TeAsCl (P63mc) (-2.4% [1-100] uniaxial strain) was studied in r²SCAN+D3(BJ) (remark: without LO-TO splitting), where its highest zone-center phonon equals 267 cm-1.
Within DFT (r2SCAN), Nb4Ru (I4/m) (remark: without LO-TO splitting) is found to have a highest zone-center phonon of 254 cm-1.
Cu3GeN (Pm-3m) was studied in PET-OMat-S (machine-learned potential) (remark: without LO-TO splitting), where its highest zone-center phonon equals 465 cm-1.
Within hybrid DFT (HSE06), rock-salt InP (biaxially strained by -0.5% in the (110) plane) (remark: without LO-TO splitting) is found to have a highest zone-center phonon of 165 cm-1. Measurements on unstrained InP (zinc blende, F-43m) find a highest zone-centre phonon of 302 cm⁻¹ (confocal micro-Raman).
Sr2HfSnO6 (C2/m) was studied in DFT (r2SCAN) (remark: doubtful: two programs disagree under PBEsol; without LO-TO splitting), where its highest zone-center phonon equals 800 cm-1.
Sc2GaAlN4 (P2/m) was studied in PET-OMat-S (machine-learned potential) (remark: without LO-TO splitting), where its highest zone-center phonon equals 647 cm-1.
Sr2ScNbO6 (C2/m) (shear strain of +3.6% between the [001] and [010] directions) was studied in DFT-PBEsol (remark: without LO-TO splitting), where its highest zone-center phonon equals 805 cm-1.
Within DFT-PBEsol, TiOsIrAl (F-43m) (remark: without LO-TO splitting) is found to have a highest zone-center phonon of 333 cm-1.